| formula | space group | system | experimental value | method | remark | result |
|---|---|---|---|---|---|---|
| wurtzite-stannite MgCu2SiS4 | - | -3.6% biaxial strain in the (010) plane | unstrained MgCu2SiS4 (orthorhombic, Pmn21): band gap = 3.2 eV | r2SCAN meta-GGA | - | calculated band gap E_g 2.24 eV |
| BiInS3 | P21/m | - | - | DFT (PBEsol) | - | atomic volume 25.0 Å3/atom |
| Cs2Sn2Br2Cl3I | #38 | - | - | DFT (PBEsol) | - | atomic volume 36.8 Å3/atom |
| Sr3Cr2O6 | #139 | - | - | HSE06 hybrid DFT | - | atomic volume 13.6 Å3/atom |
| ordered Sr0.75Ca0.25S | #221 | - | - | DFT (PBEsol) | - | average high-frequency dielectric constant 4.940; directionally averaged long-wavelength refractive index 2.223; Δn (n_e − n_o) 0.000 |
| TaTiRu10 | #44 | - | - | SevenNet-l3i5 (machine-learned potential) | - | bulk modulus B_0 286 GPa |
| Co2PtPd | P4/mmm | - | - | SevenNet-0 (machine-learned potential) | - | lowest zone-center optical phonon frequency (negative if imaginary) 78.45 1/cm |
| MgCu2GeSe4 | #121 | - | - | r2SCAN meta-GGA | - | unit cell dimension a 5.720 angstrom; c-axis lattice parameter 11.06 angstrom; mass per unit volume 4.956 g cm⁻³; mean nearest-neighbor separation 2.428 angstrom; minimum distance from Cu to its nearest neighbors 2.408 angstrom; maximum distance from Cu to its first-shell neighbors 2.408 angstrom |
| SrGeCl | #166 | - | - | PET-MAD-S 1.6 (machine-learned potential) | - | ΔH_f -1.66 eV per atom |
| SnZrI6 | R-3 | - | - | PET-OMAD-S (machine-learned potential) | - | lowest zone-center optical phonon frequency (negative if imaginary) 31.28 1/cm |
| YCuSn | #186 | - | - | r2SCAN+SOC | - | ΔH_f -0.69 eV per atom |
| Ta2CoNi3 | R-3m | - | - | r2SCAN meta-GGA | - | ΔH_f -0.19 eV per atom |
| LaIrCo2 | #12 | - | - | WC | - | DOS within ~0.2 eV of E_F 1.110 states/eV per atom; mean Fermi speed 2.161 10⁵ m/s; spin polarisation near the Fermi level -60.16 %; maximum site-projected spin moment 0.961 Bohr magnetons |
| ordered Sn0.2Si0.3Ge0.5 | #160 | - | - | DFT (PBEsol) | without LO-TO splitting | maximum zone-center phonon frequency (no LO-TO splitting) 383 1/cm |
| zinc oxide | #160 | - | ZnO (P63mc): volume = 11.90 Å³/atom (293 K, diffraction) | HSE06 hybrid DFT | - | atomic volume 11.9 Å3/atom |
| ordered Al0.5Ga0.5Te | #123 | - | - | MS2 | - | atomic volume 24.0 Å3/atom |
| fluorite-type lanthanum dihydride | #225 | - | formation enthalpy = -49.6 kcal/mol (from dissociation pressures) | PBEsol+SOC | doubtful: it includes the strain energy of another functional's geometry | ΔH_f -0.67 eV per atom |
| Sr4Ti3O10 | I4/mmm | +1% biaxial strain in the (001) plane | - | DFT (PBEsol) | - | atomic volume 12.6 Å3/atom |
| Mn6N | P-31m | -0.8% biaxial strain in the (0001) plane | - | PBEsol+DMFT | - | largest persistent d-electron local moment in the paramagnet 0.547 Bohr magnetons; instantaneous d-shell moment (maximum over sites) 2.135 Bohr magnetons; quasiparticle mass renormalisation 1.720 |
| B2NSb | #160 | - | - | DFT (PBEsol) | without LO-TO splitting | maximum zone-center phonon frequency (no LO-TO splitting) 1085 1/cm |
| BeCdSe2 | Pmc21 | - | - | GLLB-SC | - | calculated minimum direct band gap 2.700 eV |
| LaNi2Ge2 | #139 | - | - | DFT (PBEsol) | without LO-TO splitting | maximum zone-center phonon frequency (no LO-TO splitting) 244 1/cm |
| ordered BeTe0.75Se0.25 | #38 | +3% biaxial strain in the (010) plane, other dimensions held | - | AM05 | - | calculated band gap E_g 1.82 eV |
| Sc2InAlN4 | #6 | +2% uniaxial strain along [010], other dimensions held | - | DSH | - | calculated band gap E_g 3.14 eV |